Calculated properties

According to r2SCAN, Sr5PbNb36O96 in Pm has a V/N of 13.1 Å3/atom.

According to HSE06, Zn2SnS4 in I-4 has a V/N of 22.7 Å3/atom.

According to r2SCAN+rVV10, Ag2ZnGeTe4 in I-4 has a V/N of 30.0 Å3/atom.

At the PBEsol level, NbNiGe in Pnma shows a V/N of 13.9 Å3/atom.

At the HSE06+D3 level, Li2SrGeSe4 in I-42m shows a V/N of 22.7 Å3/atom.

According to r2SCAN+rVV10, Ba2Ni2Ga in R-3m has a V/N of 28.0 Å3/atom.

At the r2SCANh level, Bi8CuSi7O28 in P1 shows a V/N of 13.5 Å3/atom.

According to r2SCAN+rVV10, Bi2Ga4S9 in P21/m has a V/N of 21.0 Å3/atom.

At the HSE06+D3 level, GeAs2Se4 in R-3m shows a V/N of 21.6 Å3/atom.

According to r2SCAN, Bi16MnTi15O56 in P-1 has a V/N of 12.7 Å3/atom.

At the r2SCAN+D4 level, AuGeSe in Pbcn shows a V/N of 23.2 Å3/atom.

At the B3LYP level, Zn16AsO15 in Cm shows a V/N of 12.8 Å3/atom.

At the r2SCAN+rVV10 level, RaSr3Zr4O12 in I4mm shows a V/N of 14.3 Å3/atom.

According to HSE06, hexagonal Mg3BN3 has a V/N of 12.4 Å3/atom. Experiment gives it a volume of 12.46 Å³/atom (diffraction).

According to r2SCAN+rVV10, K2PdF5 in Cmcm has a V/N of 17.3 Å3/atom.

At the HSE06 level, La8Sc7CrO24 in P-1 shows a V/N of 13.1 Å3/atom.